First-principles data

compound & symmetry & system & functional & remark & result & experimental value \\
\hline
SnNiBr4 & - & atomically thin sheet & r2SCAN & - & ionization potential 5.91 eV & - \\
NbN & Fm-3m & - & MACE-MPA-0 (machine-learned potential) & - & bulk modulus B0 335 GPa & bulk modulus = 292 GPa (single crystal, from measured single-crystal elastic constants) \\
rutile VO2 & P4_2/mnm & +2% biaxial strain in the (001) plane & WC & - & magnetic moment 0.31 μB per atom & - \\
ordered Hf0.25Ti0.5Zr0.25N & P3m1 & at 4.5 GPa & PBE & - & V/N 10.6 Å3/atom & - \\
Tl2AuNiBi2 & Pna2_1 & - & PBE & - & maximum local spin moment 0.000 Bohr magnetons & - \\
ordered Ge0.5Si2.5N4 & R-3m & - & HSE06@PBE & - & theoretical band-gap energy 3.71 eV & - \\
SnO2 & P4_2/nmc & - & GW (G0W0@PBE) & - & theoretical lowest direct band-gap energy E_dir 2.156 eV & SnO2 (P42/mnm): band gap = 3.7 eV (n-type) \\
Ta2Nb4CN2 & C2 & -0.5% uniaxial strain along [001] & PET-OMat-S (machine-learned potential) & - & energy relative to the unstrained structure 0.281 meV per atom; uniaxial tensile stress (negative in compression) -1.300 GPa & - \\
MgGeN2 & P3m1 & - & r2SCAN & - & bulk modulus B0 144 GPa & - \\
BP & Fm-3m & - & GFN1-xTB (tight binding) & - & electronic density of states near the Fermi level (within about 0.2 eV) 0.387 states/eV per atom; Fermi-surface average of vF 10.99 10⁵ m/s; relative energy vs. the sphalerite-type polymorph 958.1 meV per atom & - \\
SrFe4O7 & C2/c & - & PBE+U & - & maximum local spin moment 4.170 Bohr magnetons & - \\
chalcopyrite CuGaS2 & - & +2.4% biaxial strain in the (100) plane & r2SCAN & - & theoretical band-gap energy 1.15 eV & unstrained CuGaS2 (chalcopyrite, I-42d): band gap = 2.43 eV (direct) \\
BaCr2O5 & C2/m & - & r2SCAN & - & magnetic moment 0.50 μB per atom & - \\
Co3SeSn2O & R3m & - & RPBE & - & electronic density of states near the Fermi level (within about 0.2 eV) 0.408 states/eV per atom; spin polarisation of the electronic states near the Fermi level 74.07 %; maximum local spin moment 0.349 Bohr magnetons & - \\
BaSrFeBiO6 & F-43m & +3.6% biaxial strain in the (001) plane & LDA & not the ground state & maximum local spin moment 2.526 Bohr magnetons & - \\
La2Zn2CrO7 & P-42_1m & - & PBE+U & - & magnetic moment 0.17 μB per atom & - \\